Computed values

Crystal & Space group & System & Theory & Remark & Result & experiment \\
\hline
BeCO3 & Ama2 & - & PBE & - & computed E_g^dir 5.87 eV & - \\
K2NiSb2 & Cmmm & - & r²SCAN & - & formation energy from the elements -0.3 eV/atom & - \\
CsAu3Se2 & P-3m1 & - & HSE06 & - & net magnetization 0.0 Bohr magnetons per atom & - \\
CaZn(CO3)2 & R-3 & - & r²SCAN & - & computed bandgap 4.8 eV & - \\
ordered Hf0.5Zr0.5Cl4 & P2 & - & PBE & - & net magnetization 0.0 Bohr magnetons per atom & - \\
alpha-yttrium fluorosulfide & P4/nmm & - & PBE & - & formation energy from the elements -3.0 eV/atom & - \\
AlMnSr2O5 & Ima2 & - & HSE06 & - & computed E_g^dir 3.04 eV; density 4.78 g/cm3 & - \\
Sc2CuRbSe4 & Cmcm & - & HSE06 & - & computed bandgap 1.5 eV & - \\
Sm2MnTiO6 & P21/c & - & HSE06 & 4f levels left out & computed E_g^dir 3.24 eV & - \\
B3 aluminum phosphide & - & - & the RPA on the volume (on PBEsol's orbitals) & - & RPA atomic volume 20.57 Å^3/atom & - \\
Ru2BaO6 & P-31m & - & r2SCAN+rVV10 & - & formation energy from the elements -1.7 eV/atom & - \\
cinnabar HgTe & P3121 & - & rVV10 & - & volume 33 Å^3/atom & HgTe (F-43m): volume 33.85 Å³/atom (diffraction) \\
RhW2B2 & Cmmm & - & r²SCAN & - & volume 11 Å^3/atom & - \\
LaSbSiO6 & P312 & - & HSE06 & - & computed E_g^dir 5.97 eV & - \\
LiCrO2 (lithium chromium oxide) & Cmc2_1 & - & r2SCAN+U & - & computed bandgap 3.1 eV & - \\
NbNi2Ba3O9 & R3m & - & r2SCAN+U & - & formation energy from the elements -2.4 eV/atom & - \\
PNH3Cl3 & P2_1/m & - & r2SCAN+rVV10 & - & formation energy from the elements -0.7 eV/atom & - \\
GaIrZr & P-62m & - & PBE & - & density 11.22 g/cm3; energy relative to competing phases -129 meV per atom; cohesive energy E_c 6.23 eV/atom; D(E_F) 0.57 per eV per atom & - \\
CuIrTeSe3 & P21 & - & r²SCAN & - & net magnetization 0.0 Bohr magnetons per atom & - \\
Rh2RbP2 & I4/mmm & - & r²SCAN & - & volume 21 Å^3/atom & - \\
Mg3Ti2B10 & Cmmm & - & PBE & - & net magnetization 0.0 Bohr magnetons per atom & - \\
Cu3YTe3 & R-3 & - & r²SCAN & - & electronic contribution to the dielectric constant from r2SCAN 11.87 & - \\
AlCrB2O6 & R-3 & double counting: following, kelvin: 1200 & PBEsol+DMFT at 1200 K, paramagnetic & - & max. long-lived local moment m_z (DMFT, PM phase) 3.0 Bohr magnetons; largest instantaneous local magnetic moment along one axis from DMFT 3.11 Bohr magnetons & - \\
PaCsO3 & Pm-3m & - & an optimally tuned hybrid with spin-orbit coupling & - & computed bandgap 4.4 eV & - \\
U3O6F & C2/m & - & r²SCAN & - & volume 12 Å^3/atom & - \\
Si2H6Te (disilyl telluride) & Pnn2 & - & r2SCAN+rVV10 & - & formation energy from the elements 0.0 eV/atom & - \\
Ac2SrS4 & Cmcm & - & HSE06 & - & computed bandgap 2.8 eV & - \\
SrIn2Ta2O7 & I4/mmm & - & r2SCAN+rVV10 & - & volume 15 Å^3/atom & - \\
EuSO4 (europium(II) sulfate) & F-43m & - & r²SCAN & - & volume 15 Å^3/atom & - \\
Mn3NiN & P4/mmm & transition: Curie & r2SCAN linear response & - & Curie-Weiss temperature from linear response -141 K; linear-response magnon bandwidth W 339 meV; spin wave stiffness coefficient calculated by the linear-response method 824 meV Å² & - \\
Fe2Sr3O5Cl2 & I4/mmm & - & r2SCAN+rVV10 & - & density 4.77 g/cm3; energy relative to competing phases -25 meV per atom; cohesive energy E_c 5.32 eV/atom & - \\
MnCo4Li3O8 & P-1 & - & r²SCAN & - & computed bandgap 0.7 eV & - \\